Computed values

[DFT (PBEsol)] V5RuGe2 (P-4m2, #115): atomic volume = 12.9 Å³ per atom
[DFT (r2SCAN)] Co5Si (P-3m1, #164): atomic volume = 10.8 Å³ per atom
[SCAN] Pb2SiO4 (Pnma, #62): computed band gap = 3.48 eV
[hybrid DFT (HSE06)] Mg2Cd3S3Se2 (Imm2, #44), -0.5% uniaxial strain along [001]: computed band gap = 2.38 eV
[DFT (LDA)] cubic perovskite AgTaO3: atomic volume = 12.1 Å³ per atom [measured: AgTaO3 (R3c): volume 12.10 Å³/atom (diffraction)]
[SevenNet-l3i5 (machine-learned potential)] Hf3Ta2WN6 (P3m1, #156) (remark: without LO-TO splitting): maximum zone-center phonon frequency (no LO-TO splitting) = 761 cm^-1
[DFT (r2SCAN)] PbSn2ZnTe4 (Pmm2, #25): atomic volume = 32.0 Å³ per atom
[rMS-RPBEl] GdAgOTe (P4/nmm, #129): highest spin moment of any atom = 6.807 Bohr magnetons
[SevenNet-0 (machine-learned potential)] Ta2Ti2WRu3 (P4mm, #99): bulk modulus = 195 GPa
[PET-MAD-S 1.6 (machine-learned potential)] MgTa2S4 (Imm2, #44), at 4 GPa: VRH shear modulus G = 33.45 GPa, polycrystalline Young's modulus (Hill) = 90.29 GPa, Poisson's ratio (Voigt–Reuss–Hill average) = 0.349, vL (polycrystal) = 4.586 km/s, transverse sound velocity vt of the polycrystalline aggregate = 2.206 km/s, Debye temperature derived from elastic moduli = 283.0 K
[PET-OMat-S (machine-learned potential)] Zn2HgS2Te (I-4m2, #119): bulk modulus = 52 GPa
[MGGAC] Pb9SnBi2 (P4/mmm, #123) (remark: doubtful: the k-mesh, or the interpolation on it, may be too coarse): DOS within ~0.4 eV of EF = 0.472 states/eV per atom
[hybrid DFT (HSE06)] Ca2Nb2SnGe (Cmcm, #63), +1% uniaxial strain along [010]: computed band gap = 0.00 eV
[HSE06+D3(BJ)] C22H19NOSe (P1), at 3 GPa (remark: without LO-TO splitting): maximum zone-center phonon frequency (no LO-TO splitting) = 3267 cm^-1
[DFT (r2SCAN)] inverse Heusler Mn2CoGe, -1.5% biaxial strain in the (001) plane (remark: doubtful: the run may have ended in a false, metastable or unconverged electronic or spin state): net magnetization = 2.22 μB/atom [measured: unstrained Mn2CoGe (F-43m): saturation moment per atom 0.7475 μB (polycrystal, 5 K, SQUID)]
[MACE-MPA-0 (machine-learned potential)] CaBiSbB2O7 (R3): VRH shear modulus G = 17.61 GPa, polycrystalline Young's modulus (Hill) = 49.64 GPa, elastic modulus C11 = 120.9 GPa, elastic modulus C12 = 105.7 GPa, elastic modulus C13 = 58.64 GPa, elastic modulus C33 = 136.8 GPa
[rev-vdW-DF2] SnZr2Se3Te3 (P3m1, #156): E_form = -0.79 eV atom⁻¹
[RS-DDH] Sc2VAsO8 (Amm2, #38), +2.25% biaxial strain in the (001) plane: computed minimum direct energy gap = 5.688 eV, median energy of optical transitions = 10.10 eV
[DFT (PBEsol)] CaYCo (Cmcm, #63), spins alternating (001) planes: net magnetization = 0.00 μB/atom
[DFT (PBEsol)] InAlB2Sb4 (I-42m, #121): VRH shear modulus G = 35.35 GPa, polycrystalline Young's modulus (Hill) = 90.17 GPa, elastic modulus C11 = 95.92 GPa, elastic modulus C12 = 50.61 GPa, elastic modulus C13 = 47.68 GPa, elastic modulus C33 = 120.2 GPa
[vdW-DF2] Mg3BN3 (P4/mmm), +0.5% uniaxial strain along [001]: atomic volume = 11.5 Å³ per atom [measured: unstrained Mg3BN3 (P63/mmc): volume 12.46 Å³/atom (diffraction)]
[MS2] Na4HgP2 (R-3m, #166) (remark: doubtful: it includes the strain energy of another functional's geometry): E_form = -0.40 eV atom⁻¹
[PET-MAD-S 1.6 (machine-learned potential)] Li3BiS4 (I4/mmm, #139) (remark: without LO-TO splitting): maximum zone-center phonon frequency (no LO-TO splitting) = 271 cm^-1
[r2SCAN+D3(BJ)] As2S3 (P-1, #2): atomic volume = 24.6 Å³ per atom [measured: volume 24.42 Å³/atom (diffraction)]
[MS2] CoPtNi2Si4 (Pm, #6): DOS within ~0.2 eV of EF = 0.260 states/eV per atom
[DFT (LDA)] Cd2SeTe, sheet (remark: doubtful): work function Φ = 4.91 eV
[MACE-MPA-0+D3(BJ) (machine-learned potential)] COS (R3m, #160): atomic volume = 23.2 Å³ per atom
[WC] Y2STeH2 (P-3m1, #164) (remark: doubtful): electron band mass = 0.27 m₀
[DFT (r2SCAN)] Mn2Pd3Ni (C2/m, #12), -2.4% uniaxial strain along [010]: net magnetization = 1.63 μB/atom
[r2SCAN+SOC] W2Ti (Cmcm, #63): DOS within ~0.2 eV of EF = 0.853 states/eV per atom
[DFT (r2SCAN)] Nb2Cr2CN2 (Imm2): net magnetization = 0.57 μB/atom
[DFT (r2SCAN)] Sc2BiSb (P3m1, #156), P3m1 order with 12% unlike pairs: atomic volume = 26.6 Å³ per atom